First-principles data

## GaN<sub>5</sub>Sc<sub>2</sub>Y<sub>2</sub> in R3m, #160
LDA results
calculated band gap: 0.33 eV

## hexagonal YAlO3 in P63/mmc
revPBE results
calculated band gap: 3.63 eV

## KLa<sub>2</sub>RbTe<sub>4</sub> in C2/m, #12
rev-vdW-DF2 results
calculated band gap: 1.66 eV

## GeSi<sub>3</sub>Ta<sub>4</sub> in Pmmm, #47
GGA-PBE results
calculated band gap: 0.00 eV

## CaGa<sub>2</sub> in P6<sub>3</sub>/mmc, #194, under biaxial strain of +2% in the (0001) plane
revTPSS results
calculated band gap: 0.00 eV

## Br<sub>2</sub>ClCsSc in P4/mmm, #123, under biaxial strain of +0.75% in the (110) plane
GGA-PBEsol results
calculated band gap: 0.00 eV

## S<sub>3</sub>W in I4/mcm, #140, at p = 3 GPa
GFN1-xTB (tight binding) results
calculated band gap: 0.00 eV

## STe<sub>2</sub>Zn<sub>3</sub> in P3m1, #156
GW (G0W0@PBE) results
calculated band gap: 0.97 eV

## BiC<sub>2</sub>Ta in P3m1, #156
rev-vdW-DF2 results
calculated band gap: 0.00 eV

## As<sub>2</sub>GeZn in P-4m2, #115
PBE+rVV10L results
calculated band gap: 0.00 eV
experiment: As2GeZn (chalcopyrite, I-42d): band gap = 1.15 eV (at Γ)

## AsF<sub>5</sub> in I4/m, #87, under biaxial strain of -0.5% in the (001) plane
rev-vdW-DF2 results
calculated band gap: 3.36 eV

## Cd<sub>2</sub>Mg<sub>2</sub>Se<sub>3</sub>Te in P3m1, #156
LDA results
calculated band gap: 0.78 eV

## BInN<sub>2</sub> in R3, #146
SCAN results
remark: doubtful: the gap is so narrow that the bands may be crossed or inverted
calculated band gap: 0.09 eV

## beta-N<sub>4</sub>Si<sub>3</sub>, at p = 20 GPa
HSE06@PBE results
calculated band gap: 6.03 eV
experiment: N4Si3 (amorphous) at ambient pressure: band gap = 5.0 eV (stoichiometric)

## Sc2In2AlGaN6 in Pm, (010) in-plane biaxial strain of +1%, no out-of-plane cell relaxation
GGA-PBE results
calculated band gap: 1.52 eV

## Al<sub>2</sub>NP in R3m, #160, under biaxial strain of -1% in the (11-20) plane
GGA-PBEsol results
calculated band gap: 0.00 eV

## MgO<sub>2</sub>Zn in Cm, #8, (001) plane strained biaxially by +1.5%, remaining dimensions unchanged
HSE06@PBE results
calculated band gap: 3.58 eV
experiment: Mg0.5Zn0.5O (alloy): band gap = 4.5 eV (film)

## pre-perovskite PbTiO3 in I4/m
GGA-PBEsol results
calculated band gap: 2.25 eV

## C<sub>2</sub>Na<sub>2</sub>Pd in P-3m1, #164
GGA-PBE results
calculated band gap: 0.84 eV
experiment: smallest direct gap = 2.09 eV (powder, diffuse reflectance)

## Cr<sub>5</sub>N<sub>12</sub>Ta<sub>5</sub> in P321, #150
HSE results
calculated band gap: 0.00 eV

## AlGaO<sub>6</sub>Sc<sub>2</sub> in P-6m2, #187, at p = 16 GPa
r²SCAN results
calculated band gap: 4.52 eV

## sulvanite-type Cu<sub>3</sub>S<sub>4</sub>Ta in P-43m, #215
HSE results
calculated band gap: 2.99 eV
experiment: optical gap = 2.7 eV (at an unstated temperature, by optical absorption)

## CaCo<sub>2</sub>O<sub>6</sub>Sn in R32, #155
LDA results
remark: doubtful: the gap is so narrow that the bands may be crossed or inverted
calculated band gap: 0.03 eV

## MoSe<sub>4</sub>W in P-6m2, #187
LDA results
calculated band gap: 0.83 eV
experiment: Mo0.5W0.5Se2 (monolayer, P63/mmc): optical gap = 1.57 eV (monolayer, 300 K, photoluminescence)

## Te<sub>2</sub>Ti, two-dimensional structure
r2SCAN+SOC results
calculated band gap: 0.00 eV

## BaCaZr2O6 in Fm-3m
GGA-PBEsol results
calculated band gap: 3.19 eV

## beta-SSn in Cmcm, #63
HSE06@PBE results
calculated band gap: 0.66 eV
experiment: SSn (orthorhombic, Pnma): band gap = 1.08 eV

## CHf<sub>4</sub>NS<sub>2</sub> in P312, #149
vdW-DF results
calculated band gap: 0.00 eV

## Y6ScGaN8 in C2/m, +0.5% uniaxial strain along [001]
GGA-PBEsol results
calculated band gap: 0.29 eV

## Br<sub>3</sub>ClO<sub>10</sub>Pb<sub>6</sub>W<sub>2</sub> in Amm2, #38, under uniaxial strain of +2% in the [001] direction, other dimensions fixed
GGA-PBE results
calculated band gap: 2.48 eV

## Ir<sub>5</sub>Th in P6/mmm, #191
GGA-PBEsol results
calculated band gap: 0.00 eV
experiment: band gap = 0 eV (D2_d, a metal, no gap)

## Br<sub>2</sub>MgP<sub>2</sub>Y<sub>2</sub> in R3m, #160
LDA results
calculated band gap: 0.97 eV